- Ba2TiSnO6 (space group Fm-3m): r²SCAN length of lattice vector a 8.132 Å, volumetric mass density 6.635 g/cm3, mean distance to the closest neighbouring atom 2.173 Å, min. Ba–1NN distance 2.876 Å, first-shell Ba bond distance (max.) 2.876 Å
- CHf2MoN2 (space group P3m1, No. 156), under biaxial strain of -1.5% in the (0001) plane: GGA-PBEsol strain perpendicular to the (0001) plane 1.372 %
- ordered In0.75Ga0.25As0.75Sb0.25 (space group Pm, No. 6): GGA-PBEsol E_form -0.15 eV per atom
- ordered Ta0.25Nb0.75P (space group C2, No. 5), +3% (001) biaxial strain, out-of-plane dimension fixed: GGA-PBEsol calculated energy band gap 0.00 eV
- Ba2ZrSnO6 (space group P4/mmm), +1% biaxial strain in the (001) plane, other dimensions held: GGA-PBEsol conduction-band effective mass 0.30 m0
- HfSi3C4 (space group P3m1): LAK mh* (harmonic average over directions) 2.396 m0
- zirconium monogermanide (space group Fm-3m, No. 225): GGA-PBEsol N(E) within ~0.2 eV of EF 0.244 states/eV per atom, mean Fermi velocity ⟨vF⟩ 4.773 10⁵ m/s
- aluminum orthotantalate (space group I-4m2, No. 119): DFT-LDA E_form -3.27 eV per atom
- Mn2NNi2 (space group Cmmm, No. 65): PET-OMat-S (machine-learned potential) E_form -0.18 eV per atom
- RuO2 (space group P42/mnm): revPBE (remark: doubtful: it includes the strain energy of another functional's geometry) E_form -0.85 eV per atom [lab value: formation enthalpy = -72 kcal/mol (298 K)]
- TiGeO4 (space group P-421m), -1.5% biaxial strain in the (001) plane: GGA-PBE volume 10.0 Å^3/atom
- Heusler Co2FeSn: PET-OMat-S (machine-learned potential) bulk modulus B0 155 GPa
- Ca2GeO6V (space group P4/mmm, No. 123): CHGNet 0.3.0 (machine-learned potential) G_Hill 68.66 GPa, Young's modulus (Voigt–Reuss–Hill average) 182.0 GPa, C11 258.7 GPa, C12 158.9 GPa, C13 127.8 GPa, C33 229.7 GPa
- ordered SrZr0.5Ti0.5O3 (space group Fm-3m, No. 225), under uniaxial strain of -2% in the [001] direction: r²SCAN volume 12.9 Å^3/atom
- C2NbSb, free-standing 2D crystal: GGA-PBEsol (remark: doubtful) ionization energy 5.88 eV
- chalcopyrite BCuS2, under biaxial strain of +1.2% in the (001) plane: GGA-PBEsol calculated minimum direct energy gap 1.528 eV [lab value: unstrained BCuS2 (I-42d): band gap = 3.61 eV (powder, UV-Vis diffuse reflectance)]
- GaAlAsSb (space group R3m): GGA-PBEsol (remark: doubtful: it includes the strain energy of another functional's geometry) E_form -0.22 eV per atom
- ordered Ta1.5Nb0.5S5 (space group P4mm, No. 99), at 1 GPa: GGA-PBEsol calculated energy band gap 0.00 eV
- C2CrMo2Nb (space group P3m1, No. 156): PET-OMat-S (machine-learned potential) (remark: without LO-TO splitting) ω_max(Γ) 649 cm-1
- NbW (space group Cmmm, No. 65): MACE-MPA-0 (machine-learned potential) volume 17.0 Å^3/atom
- NbTi3O8 (space group Pmm2), +6.75% shear strain between [010] and [100]: GGA-PBEsol strain energy 5.239 meV/atom, shear component of the stress tensor 1.435 GPa
- alpha-cristobalite GeO2 (space group P41212): GGA-PBEsol volume 14.9 Å^3/atom [lab value: GeO2 (P42/mnm): volume = 9.22 Å³/atom (diffraction)]
- Fe2P3YZn (space group Cmcm, No. 63): GGA-PBE E_form -0.52 eV per atom
- Al3Ga2InN6 (space group P31m, No. 157): GGA-PBE volume 11.8 Å^3/atom